Simulation summary

We ran r2SCAN+rVV10 on PtGeS (space group #29) and found that its density is 9.79 g/cm³, its energy above competing phases is -232 meV/atom and its cohesive energy is 5.11 eV/atom.
When Hg2Mo2O7 (space group #2) is calculated with HSE, the computed least direct gap is 3.03 eV.
We ran the RPA on formation and cohesion (on r2SCAN's orbitals) on Ba2Ca2P2O (space group I4/mmm) and found that its cohesive energy by the RPA is 4.14 eV per atom and its formation energy by the RPA is -1.87 eV per atom.
We ran r2SCAN+U on Cu5FeO8 (space group #216) and found that its shear modulus is 62 GPa and its Young's modulus is 166 GPa.
When (CH6N3)(N3O4) (P-1) is measured, the volume is 9.70 Å³/atom (diffraction). We ran r2SCAN+rVV10 on (CH6N3)(N3O4) (space group #2) and found that its volume is 8.9 Å³ per atom.
We ran r2SCAN+rVV10 on Nb3MoRu (space group I4mm) and found that its density is 9.58 g/cm³, its energy above competing phases is 19 meV/atom, its cohesive energy is 6.83 eV/atom and its states at Fermi level is 0.45 per eV per atom.
In experiments on BaRuO3 (3C cubic perovskite, Pm-3m), the saturation moment per atom is 0.16 μB. We ran r²SCAN on six-layer hexagonal barium ruthenate and found that its largest atomic moment is 1.15 μB, its magnetisation is 0.35 T, its size of the spin polarisation at Fermi level is 100 % and its lead of parallel spins over the best other order is 15 meV per magnetic atom.
We ran r2SCAN+rVV10 on Ta3SiTe6 (010) (space group #62) and found that its surface energy is 0.19 J/m².
Measurements on Al2O3 (phase not stated) find a formation enthalpy of -1676 kJ/mol (298.15 K). When alumina (space group #60) is calculated with r²SCAN, the formation energy is -3.21 eV per atom.
We ran HSE on GaAlN2 (space group #26) and found that its computed least direct gap is 4.38 eV and its computed band gap with spin-orbit coupling is 4.37 eV.
We ran HSE on LiMo2O4 (space group #44) and found that its volume is 10.4 Å³ per atom.
When BiSbTe3 (space group #160) is calculated with r2SCAN+rVV10, the formation energy is -0.20 eV per atom.
We ran diffusion Monte Carlo on cohesion (with LDA's fixed nodes, against r2SCAN) on Ba6N3Br2F (space group P-3m1) and found that its correction by diffusion Monte Carlo to the cohesive energy is -0.03 eV per atom.
When platinum manganese (112) (space group #123) is calculated with r²SCAN, the work function is 4.41 eV.
When KCuHfS3 (130) (space group #63) is calculated with r²SCAN, the surface energy is 0.43 J/m².
We ran G0W0 with the Wannier-Mott model (from r2SCAN) on Zn3TeS2 (space group #9) (remark: with the binding by the Wannier-Mott model) and found that its computed optical gap by G0W0 and the Bethe-Salpeter equation is 2.77 eV and its energy of the lowest direct exciton by G0W0 and the Bethe-Salpeter equation is 2.77 eV.